LuAlO3 (Pnma) / r2SCAN+rVV10 / maximum zone-center phonon frequency without the nonanalytic correction 735 1/cm / Raman shift of the strongest line from 700 to 1400 cm⁻¹ 704 1/cm / Raman scattering efficiency of the strongest peak in the 700–1400 cm⁻¹ range 0.137 10⁻⁹ per cm and steradian / integrated intensity of the strongest Raman peak between 700 and 1400 cm⁻¹ relative to the whole spectrum 0.00 % / Raman efficiency summed over all non-longitudinal modes between 700 and 1400 cm⁻¹ 0.2 10⁻⁹ per cm and steradian
LaGeSi (No. 74) / DFT (r2SCAN) / modulus of rigidity 25 GPa / Young's modulus of elasticity 67 GPa
G-phase Ta6Fe16Si7 / DFT (r2SCAN) / cell volume per atom 12.5 Å³ per atom
Sc5GeTe4 (No. 166) / DFT (r2SCAN) / E_f -1.29 eV per atom
alpha-CoV2O6 / r2SCAN+U / incompressibility 60 GPa
Cs(H2SeO3)(HSeO3) (P1) / r2SCAN+rVV10 / net spin moment 0.00 μB per atom
Y5Ni2Al3 (No. 63) / DFT (r2SCAN) / cell volume per atom 22.9 Å³ per atom
TmSc(BO3)2 (No. 148) / DFT (r2SCAN) / aa component of the lattice thermal conductivity tensor at 300 K (BTE with r2SCAN force constants) 9.25 W/mK / κ_L along b at 300 K (r2SCAN, phonon BTE) 9.25 W/mK / c-axis κ_lat at 300 K from first-principles Boltzmann transport (r²SCAN) 7.85 W/mK / phonon MFP at 50% of cumulative κ_L at 300 K from the Boltzmann transport equation with r2SCAN 61.8 nm / isotope-pure κ_ph at T = 300 K, averaged over directions (BTE, r2SCAN) 8.90 W/mK / four-phonon (4ph) share of scattering among the phonons responsible for heat transport at 300 K from the Peierls–Boltzmann equation in r2SCAN 4.1 %
Rb2Zn5As4 (No. 63) / DFT (r2SCAN) / density ρ 5.45 g/cm3 / formation energy with respect to competing phases 4 meV/atom / cohesive energy per atom 2.29 eV per atom
CuCdGaS3 (No. 8) / hybrid DFT (HSE06) / static ε_r 9.2
cubic antiperovskite Ca3BiN / Boltzmann equation in r2SCAN / Wigner coherence term as a fraction of the total lattice thermal conductivity at 300 K (r2SCAN, Boltzmann transport) 5.38 % / κ_L anisotropy (max/min) at 300 K from the r²SCAN phonon BTE 1.00 / 300 K lattice thermal conductivity (LTC) in the lowest-κ direction from r2SCAN Boltzmann transport calculations 5.11 W/mK / average phonon linewidth-to-frequency ratio at 300 K from the Boltzmann transport equation with r2SCAN 2.06 % / isotropic average of the lattice thermal conductivity tensor at 300 K (Boltzmann transport, r2SCAN meta-GGA) 5.11 W/mK / direction-averaged κ_L (r2SCAN, 300 K, 50 nm grains) 3.4 W/mK
verbeekite (PdSe2) / DFT (r2SCAN) / modulus of rigidity 31 GPa / Young's modulus of elasticity 79 GPa
Ba3W2O9 (No. 167) / DFT (r2SCAN) / net spin moment 0.00 μB per atom
Mg2Ni2Sn (P-3m1) / r2SCAN+rVV10, from the Fermi surface / mean intraband plasma frequency 5.81 eV
TaMo2O6 (No. 136) / HSE06, of the electrons alone, at long wavelengths / birefringence Δn 0.028 / RI 2.828
A15 Ti3Pt / r2SCAN+rVV10 / cell volume per atom 15.8 Å³ per atom; vs measured: volume = 15.91 Å³/atom (diffraction)
PtSbSe (No. 198) / DFT (r2SCAN) (remark: with spin-orbit coupling) / formation energy with respect to competing phases 35 meV/atom
YPb2 (No. 141) / Meep, on r2SCAN / WGP extinction ratio at 248 nm 24.6 dB / wire-grid transmittance T at λ = 248 nm 50 %
β-NaAlO2 / DFT (r2SCAN) / r2SCAN electronic dielectric constant 2.49
HfTe4 (P4/mcc) / Boltzmann equation in r2SCAN / Wigner coherence term as a fraction of the total lattice thermal conductivity at 300 K (r2SCAN, Boltzmann transport) 2.37 % / mean phonon Γ/ω (r2SCAN, 300 K) 1.3 %
HfTa3C4 (No. 65) / DFT (r2SCAN) / E_f -0.81 eV per atom
La2InTe (No. 63) / derived from first-order quasi-harmonic phonons in HSE06 (with r2SCAN's k-mesh correction) / HSE06 thermoelastic relaxation strength Δ at 300 K 16.07 parts per thousand
Ni7InAs2 (No. 139), (114) slab, spin-paired calculation / r2SCAN+rVV10 / work function φ 4.94 eV
CaNb2O4 (No. 57) / DFT (r2SCAN) / cell volume per atom 12.6 Å³ per atom; vs measured: volume = 12.55 Å³/atom (diffraction)